{"compound": "GdRu4Sn6", "space_group": "I-42m", "system": "Sb substituting for Sn (site 1 of 2), 16.7% Sb", "method": "DFT-r2SCAN", "electron spin polarization in an energy window around EF [%]": -4.42, "total magnetization of the cell [Bohr magnetons]": 7, "maximum local spin moment [Bohr magnetons]": 6.812}
{"compound": "CmPd3", "system": "(111) film, about 7 Å thick, with Pb for the outermost Cm", "method": "DFT-HSE06", "electron spin polarization in an energy window around EF [%]": 3.82, "maximum local spin moment [Bohr magnetons]": 6.748}
{"compound": "cubic perovskite FeO3Sr", "system": "substitutional Al on the Fe site (Al_Fe), 1 in 8", "method": "DFT-r2SCAN", "remark": "doubtful", "electron spin polarization in an energy window around EF [%]": 17.97}
{"compound": "SbSiV(100) slab", "space_group": "P4/nmm, no. 129", "system": "5.3 Å film", "method": "DFT-HSE06", "electron spin polarization in an energy window around EF [%]": -48.19, "maximum local spin moment [Bohr magnetons]": 2.146}
{"compound": "CoSnZn", "system": "(100)-oriented slab, about 10 Å thick (on the ordered crystal's own axes), with Mn for the outermost Co", "method": "DFT-HSE06", "electron spin polarization in an energy window around EF [%]": 12.24, "maximum local spin moment [Bohr magnetons]": 3.911}
{"compound": "NiCu3Al2", "space_group": "P3m1", "system": "Zn substituting for Al (site 1 of 4), 8.33% Zn", "method": "vdW-DF", "electron spin polarization in an energy window around EF [%]": -5.68, "maximum local spin moment [Bohr magnetons]": 0.171}
{"compound": "AlCuNi2", "space_group": "R-3m, no. 166", "system": "substitutional Si on the Al site (Si_Al), 12.5% Si", "method": "DFT-r2SCAN", "remark": "doubtful: the average over energy may be far from the value at the Fermi level itself, and can even change the other way", "electron spin polarization in an energy window around EF [%]": -41.23}
{"compound": "tetragonal spinel O4V2Zn", "method": "DFT-r2SCAN", "remark": "not the ground state", "electron spin polarization in an energy window around EF [%]": 99.72, "maximum local spin moment [Bohr magnetons]": 1.641, "experimental value": "ordered moment = 0.65 μB (for V, 1.8 K, neutron powder diffraction)"}
{"compound": "Sr3MnFeO7", "space_group": "I4mm", "method": "DFT-r2SCAN", "remark": "doubtful", "electron spin polarization in an energy window around EF [%]": 47.79}
{"compound": "FeZn2(110) slab", "space_group": "I4/mmm, no. 139", "system": "3.6 Å film", "method": "DFT (LDA)", "remark": "doubtful", "electron spin polarization in an energy window around EF [%]": -3.34}
{"compound": "PdF2-type CoF2", "system": "neutral F-site vacancy (V_F), 24-atom cell", "method": "DFT-r2SCAN", "remark": "not the ground state", "electron spin polarization in an energy window around EF [%]": -99.98, "total magnetization of the cell [Bohr magnetons]": 23, "maximum local spin moment [Bohr magnetons]": 2.701}
{"compound": "SrMoF6", "space_group": "I4/m", "method": "AM05", "electron spin polarization in an energy window around EF [%]": 100, "maximum local spin moment [Bohr magnetons]": 1.533}
{"compound": "Mn", "space_group": "I-43m, no. 217", "system": "Co at a substitutional site (Co_Mn) (site 1 of 4), 1 in 29", "method": "DFT-PBEsol", "electron spin polarization in an energy window around EF [%]": 3.47}
{"compound": "Mn2AsSb", "space_group": "P-6m2", "system": "(11-20) surface, 3.7 Å film", "method": "HISS", "remark": "doubtful", "electron spin polarization in an energy window around EF [%]": 100}
{"compound": "Ba3CaRu2O9", "space_group": "P-3m1", "system": "Cu substituting for Ru, 16.7% Cu", "method": "DFT-HSE06", "electron spin polarization in an energy window around EF [%]": 96.04, "total magnetization of the cell [Bohr magnetons]": 3, "maximum local spin moment [Bohr magnetons]": 1.699}
{"compound": "RuSiU", "space_group": "Pnma, no. 62", "system": "substitutional La on the U site (La_U), 1 in 8", "method": "DFT-PBEsol", "electron spin polarization in an energy window around EF [%]": 16.95, "total magnetization of the cell [Bohr magnetons]": 5.834, "maximum local spin moment [Bohr magnetons]": 1.231}